At the PBEsol level, Sn<sub>4</sub>NiMn<sub>3</sub>Lu<sub>2</sub> [C222] shows a net magnetic moment of 0.77 μB/atom.
According to WC, D022 Pt<sub>3</sub>V [I4/mmm] (uniaxial strain ∥ [110]: -0.75%) has a net magnetic moment of 0.13 μB/atom. Experimentally, unstrained Pt3V (I4/mmm) has a saturation moment per atom of 0.025 μB (4.2 K, high-field magnetization to 150 kOe).
At the MS1 level, PtCrZr<sub>2</sub> [Cmmm] shows a net magnetic moment of 0.13 μB/atom.
According to MVS, CeNaS<sub>2</sub> [R-3m] (keeping the NaCeSe<sub>2</sub> lattice) has a net magnetic moment of 0.25 μB/atom.
According to r2SCAN, NiCdC<sub>2</sub>O<sub>6</sub> [R-3] (under biaxial strain of -1% in the (0001) plane) has a net magnetic moment of 0.20 μB/atom.
At the LDA level, PbCoRuO<sub>6</sub> [P312] (under 8 GPa pressure) shows a net magnetic moment of 0.00 μB/atom.
At the HISS level, Sc4Zr3TiIn4 [C2/m] shows a net magnetic moment of 0.64 μB/atom.
According to r2SCAN+SOC, Mn<sub>5</sub>Ge [P-3m1] has a net magnetic moment of 3.08 μB/atom.
According to r2SCAN, FeSi2 [Fmmm] has a net magnetic moment of 0.00 μB/atom.
At the PBEsol level, Eu<sub>2</sub>O<sub>2</sub>Se [P-3m1] (-3% uniaxial deformation along [11-20], cell otherwise fixed) shows a net magnetic moment of 2.40 μB/atom.
At the PBEsol+SOC level, Ni<sub>2</sub>Pt<sub>2</sub>Fe [C2/m] shows a net magnetic moment of 0.87 μB/atom.
According to PBEsol+U, europium polonide (EuPo) [Fm-3m] has a net magnetic moment of 3.50 μB/atom.
At the PBEsol level, CoFeLa<sub>2</sub>O<sub>6</sub> [R-3] shows a net magnetic moment of 0.50 μB/atom.
At the PBEsol level, Mn<sub>4</sub>HgS<sub>2</sub>Te<sub>3</sub> [R3m] (keeping the HgZn<sub>4</sub>S<sub>2</sub>Te<sub>3</sub> lattice) shows a net magnetic moment of 1.85 μB/atom.
At the PBEsol level, NiNa<sub>2</sub>O<sub>2</sub> [R-3m] shows a net magnetic moment of 0.26 μB/atom.
According to r2SCAN+rVV10, ilmenite nickel titanate [R-3] (remark: not the ground state) has a net magnetic moment of 0.40 μB/atom. When it is measured, the saturation moment per atom is 0.446 μB (in a saturating field, 1.5 K, pulsed-field magnetisation).